Computed values

Task: estimate the DFT (PBE) result for Zn₂ZrTiO₆ in R-3, rhombohedral (R-3 order with 0% unlike pairs).
Answer: ρ 5.352 g/cm³, mean nearest-neighbour (NN) spacing 1.982 angstrom, lattice parameter a 5.275 angstrom and length of lattice vector c 28.27 angstrom

Task: estimate the DFT (PBE) result for RhIrAl2 in Fm-3m.
Answer: ρ 10.63 g/cm³, mean nearest-neighbour (NN) spacing 2.607 angstrom, lattice parameter a 6.019 angstrom and average distance from the Rh site to its 8 nearest neighbors 2.607 angstrom

Q: What does DFT (PBEsol) give for GeSnO3 in Pm-3m?
A: The ρ is 6.166 g/cm³, the mean nearest-neighbour (NN) spacing is 2.171 angstrom, the lattice parameter a is 4.009 angstrom and the average distance from the Sn site to its 6 nearest neighbors is 2.005 angstrom.

Task: estimate the DFT (r2SCAN) result for BaSrZrTiO6 in F-43m (-1% biaxial strain in the (001) plane).
Answer: ρ 5.768 g/cm³, mean nearest-neighbour (NN) spacing 2.150 angstrom, min. O–1NN distance 1.952 angstrom, longest center-to-vertex distance in the O coordination polyhedron 2.100 angstrom and strain component in the direction normal to (001) 0.608 %

Task: estimate the DFT (PBEsol) result for B2 ruthenium aluminide in Pm-3m, cubic (-1% biaxial strain in the (001) plane).
Answer: ρ 8.145 g/cm³, mean nearest-neighbour (NN) spacing 2.569 angstrom, min. Al–1NN distance 2.569 angstrom, longest center-to-vertex distance in the Al coordination polyhedron 2.569 angstrom and strain component in the direction normal to (001) 1.022 %
In experiments on unstrained RuAl (CsCl type (B2), Pm-3m), the density is 7.87 g/cm³ (theoretical density).

Q: What does DFT (PBE) give for delta-Al₃Pd₂?
A: The ρ is 6.001 g/cm³, the mean nearest-neighbour (NN) spacing is 2.546 angstrom, the lattice parameter a is 4.249 angstrom, the length of lattice vector c is 5.200 angstrom and the average distance from the Pd site to its 11 nearest neighbors is 2.708 angstrom.
In the lab, it shows a density of 6.132 g/cm³ (X-ray) and a = 4.219, c = 5.161 Å (D5_13).

Q: What does DFT (PBEsol) give for CdBe₄SSe₄ in Imm2, orthorhombic?
A: The ρ is 4.525 g/cm³, the mean nearest-neighbour (NN) spacing is 2.236 angstrom, the lattice parameter a is 3.669 angstrom, the b is 3.695 angstrom, the length of lattice vector c is 26.87 angstrom and the average distance from the Be site to its 4 nearest neighbors is 2.221 angstrom.

Task: estimate the DFT (PBEsol) result for orthorhombic palladium monosilicide.
Answer: ρ 7.681 g/cm³, mean nearest-neighbour (NN) spacing 2.434 angstrom, lattice parameter a 5.587 angstrom, b 3.419 angstrom, length of lattice vector c 6.088 angstrom and average distance from the Pd site to its 10 nearest neighbors 2.653 angstrom
As measured, it has a density of 7.69 g/cm³ and a = 5.65, b = 3.4, c = 6.15 Å (powder, X-ray diffraction, on the paper's own axes).

Task: estimate the DFT (PBEsol) result for δ-TaN in Fm-3m.
Answer: ρ 15.42 g/cm³, mean nearest-neighbour (NN) spacing 2.190 angstrom, lattice parameter a 4.379 angstrom and average distance from the Ta site to its 6 nearest neighbors 2.190 angstrom
Experiment gives it a density of 15.6 g/cm³ (δ, fcc) and a = 4.336 Å (δ, fcc).

Task: estimate the DFT (PBE) result for Rb₂RuF₆ in P-3m1, trigonal.
Answer: ρ 4.038 g/cm³, mean nearest-neighbour (NN) spacing 2.194 angstrom, lattice parameter a 6.063 angstrom, length of lattice vector c 4.986 angstrom and average distance from the Ru site to its 6 nearest neighbors 1.947 angstrom

Task: estimate the DFT (PBE) result for ZB indium phosphide (+2.4% biaxial strain in the (110) plane).
Answer: ρ 4.454 g/cm³, mean nearest-neighbour (NN) spacing 2.591 angstrom, min. In–1NN distance 2.591 angstrom, longest center-to-vertex distance in the In coordination polyhedron 2.618 angstrom and strain component in the direction normal to (110) -1.421 %
Experimentally, unstrained InP (F-43m) has a density of 4.8 g/cm³ (given as specific gravity).

Task: estimate the DFT (PBEsol) result for NbSi₂CGe₂ in Imm2, orthorhombic.
Answer: ρ 4.843 g/cm³, mean nearest-neighbour (NN) spacing 2.165 angstrom, lattice parameter a 3.077 angstrom, b 3.855 angstrom, length of lattice vector c 17.71 angstrom and average distance from the Nb site to its 2 nearest neighbors 2.101 angstrom

Q: What does PBE+D3(BJ) give for YNbSe2Te2 in P-6m2?
A: The ρ is 6.295 g/cm³, the mean nearest-neighbour (NN) spacing is 2.812 angstrom, the lattice parameter a is 3.855 angstrom, the length of lattice vector c is 12.19 angstrom and the average distance from the Nb site to its 6 nearest neighbors is 2.824 angstrom.

Task: estimate the DFT (PBEsol) result for Ta4Co6RuCu in Cm.
Answer: ρ 13.51 g/cm³, mean nearest-neighbour (NN) spacing 2.464 angstrom, lattice parameter a 8.351 angstrom, b 4.762 angstrom, length of lattice vector c 7.681 angstrom and angle between the a and c axes of the conventional cell 91.04 degrees

Task: estimate the rev-vdW-DF2 result for SnCd₄STe₄ in R3m, rhombohedral.
Answer: ρ 6.773 g/cm³, mean nearest-neighbour (NN) spacing 2.974 angstrom, lattice parameter a 4.263 angstrom, length of lattice vector c 51.92 angstrom and average distance from the Cd site to its 6 nearest neighbors 3.008 angstrom

Task: estimate the PBE+D3(BJ) result for Ga₄TeSe₂S in R3m, rhombohedral.
Answer: ρ 4.954 g/cm³, mean nearest-neighbour (NN) spacing 2.468 angstrom, lattice parameter a 3.813 angstrom, length of lattice vector c 47.64 angstrom and average distance from the Ga site to its 4 nearest neighbors 2.485 angstrom

Task: estimate the DFT (PBEsol) result for Pt₄Na₇Sb in R3, rhombohedral.
Answer: ρ 5.752 g/cm³, mean nearest-neighbour (NN) spacing 2.725 angstrom, lattice parameter a 9.431 angstrom, length of lattice vector c 11.95 angstrom and average distance from the Na site to its 4 nearest neighbors 2.980 angstrom

Task: estimate the DFT (r2SCAN) result for KBaHfNbO₆ in F-43m, cubic.
Answer: ρ 6.620 g/cm³, mean nearest-neighbour (NN) spacing 2.188 angstrom, lattice parameter a 8.171 angstrom and average distance from the Hf site to its 6 nearest neighbors 2.084 angstrom

Task: estimate the DFT (PBE) result for lead hafnate in P4mm, tetragonal.
Answer: ρ 9.838 g/cm³, mean nearest-neighbour (NN) spacing 2.159 angstrom, lattice parameter a 4.158 angstrom, length of lattice vector c 4.234 angstrom and shortest interatomic distance involving Pb 2.599 angstrom

Task: estimate the r2SCAN+D3(BJ) result for BiScSTe₂ in R3m, rhombohedral.
Answer: ρ 6.170 g/cm³, mean nearest-neighbour (NN) spacing 2.876 angstrom, lattice parameter a 4.084 angstrom, length of lattice vector c 60.51 angstrom and average distance from the Sc site to its 6 nearest neighbors 2.767 angstrom

Q: What does DFT (PBEsol) give for Mo₆PtAl in Pm-3, cubic (-1.5% uniaxial strain along [110])?
A: The ρ is 11.04 g/cm³, the mean nearest-neighbour (NN) spacing is 2.501 angstrom, the min. Mo–1NN distance is 2.417 angstrom, the longest center-to-vertex distance in the Mo coordination polyhedron is 3.051 angstrom and the mean lateral strain ε_lat is 0.475 %.

Q: What does DFT (PBEsol) give for Pt2Sb3 in P63/mmc?
A: The ρ is 11.29 g/cm³, the mean nearest-neighbour (NN) spacing is 2.758 angstrom, the lattice parameter a is 4.493 angstrom, the length of lattice vector c is 12.71 angstrom and the mean first-shell distance at the Sb site is 3.055 angstrom.

Task: estimate the DFT (PBEsol) result for HfAu₂ in I4/mmm, tetragonal.
Answer: ρ 17.74 g/cm³, mean nearest-neighbour (NN) spacing 2.870 angstrom, lattice parameter a 3.519 angstrom, length of lattice vector c 8.651 angstrom and average distance from the Hf site to its 10 nearest neighbors 2.879 angstrom
In experiments on it, a = 3.52 Å (MoSi2 type).

Q: What does DFT (PBE) give for Li₃SbTe₄ in Amm2, orthorhombic?
A: The ρ is 5.235 g/cm³ and the mean nearest-neighbour (NN) spacing is 3.041 angstrom.

Task: estimate the DFT (PBEsol) result for KHgAs in P6₃/mmc, hexagonal.
Answer: ρ 5.902 g/cm³, mean nearest-neighbour (NN) spacing 2.947 angstrom, lattice parameter a 4.530 angstrom, length of lattice vector c 9.961 angstrom and average distance from the Hg site to its 3 nearest neighbors 2.615 angstrom
Experiment gives it a = 4.506, c = 9.976 Å (diffraction).

Q: What does DFT (r2SCAN) give for AgHgAsO₃ in Cc, monoclinic?
A: The ρ is 7.906 g/cm³, the mean nearest-neighbour (NN) spacing is 1.922 angstrom, the lattice parameter a is 5.537 angstrom, the b is 10.40 angstrom, the length of lattice vector c is 6.585 angstrom and the angle between the a and c axes of the conventional cell is 107.1 degrees.

Q: What does DFT (PBEsol) give for HfSiC2 in P63mc?
A: The ρ is 7.391 g/cm³, the mean nearest-neighbour (NN) spacing is 1.964 angstrom, the lattice parameter a is 3.281 angstrom, the length of lattice vector c is 11.11 angstrom and the average distance from the Hf site to its 4 nearest neighbors is 2.122 angstrom.

Q: What does DFT (PBEsol) give for Ga₅PAsSb₃ in R3m, rhombohedral?
A: The ρ is 5.309 g/cm³, the mean nearest-neighbour (NN) spacing is 2.499 angstrom, the lattice parameter a is 4.169 angstrom, the length of lattice vector c is 51.11 angstrom and the average distance from the Ga site to its 4 nearest neighbors is 2.556 angstrom.

Q: What does rev-vdW-DF2 give for SnCd₃Se₂Te₂ in P4mm, tetragonal?
A: The ρ is 6.764 g/cm³, the mean nearest-neighbour (NN) spacing is 2.885 angstrom, the lattice parameter a is 4.229 angstrom, the length of lattice vector c is 11.93 angstrom and the average distance from the Cd site to its 3 nearest neighbors is 2.949 angstrom.

Task: estimate the DFT (PBE) result for FeIr₆Co in P4/mmm, tetragonal (remark: not the ground state; doubtful).
Answer: ρ 19.08 g/cm³, mean nearest-neighbour (NN) spacing 2.691 angstrom, lattice parameter a 3.808 angstrom, length of lattice vector c 7.609 angstrom and average distance from the Co site to its 12 nearest neighbors 2.691 angstrom

Q: What does DFT (PBE) give for cubic Laves phase NbCo₂ (-1.5% biaxial strain in the (110) plane)?
A: The ρ is 9.405 g/cm³, the mean nearest-neighbour (NN) spacing is 2.477 angstrom, the min. Nb–1NN distance is 2.734 angstrom, the longest center-to-vertex distance in the Nb coordination polyhedron is 2.906 angstrom and the strain component in the direction normal to (110) is 1.197 %.

Task: estimate the rVV10 result for TiZnTe4 in P2/m.
Answer: ρ 5.864 g/cm³, mean nearest-neighbour (NN) spacing 2.778 angstrom, lattice parameter a 5.922 angstrom, b 3.944 angstrom, length of lattice vector c 7.609 angstrom and angle between the a and c axes of the conventional cell 96.47 degrees